Calculated properties

r2SCAN run on Na3Ru4Ge4 [I-43m] finished: mean atomic volume = 19.3 Å^3/atom
PBE run on AuCsCu₂Se₂ [C2/m] finished: magnetization M = 0.00 μB per atom
r2SCAN+rVV10 run on VFe3Ni4 [Cmmm] finished: E_f = -0.11 eV/atom
r2SCAN+U+rVV10 run on Br₁₂Mn₃W₂ [C2/m] finished: energy relative to competing phases = 26 meV atom⁻¹
PBE run on CuGaI4 [I-4] finished: theoretical direct gap E_g^dir = 1.71 eV
PBE run on GdPdSn [P6̄2m] finished: mean atomic volume = 22.5 Å^3/atom [experimental value: GdPdSn (Pnma): volume = 22.08 Å³/atom (diffraction)]
r2SCAN+U run on F₆Mn₂Ni [C2/c] finished: magnetization M = 0.00 μB per atom
HSEsol run on BaOTeZn [P2₁/m] finished: mean atomic volume = 26.6 Å^3/atom